DFT results

| Formula | Symmetry | Case | experiment | Functional | Remark | Result |
|---|---|---|---|---|---|---|
| wurtzite zinc telluride | P63mc | - | volume = 27.59 Å³/atom (diffraction) | PET-OMat-S+D3(BJ) (machine-learned potential) | - | atomic volume 28.2 Å^3/atom |
| rock-salt lead(II) selenide | Fm-3m | (110) facet, 13.1 Å thick film | - | DFT-PBE | doubtful: it includes the strain energy of another functional's geometry | surface formation energy 0.30 J/m² |
| Cd2ZnS2Se | I-4m2 | (100) facet, 6.1 Å thick film | - | DFT-r2SCAN | - | surface formation energy 0.46 J/m² |
| C49 TiSi2 | Cmcm | - | - | DFT (LDA) | - | density of states N(E) averaged over approximately E_F ± 0.2 eV 0.267 states/eV per atom |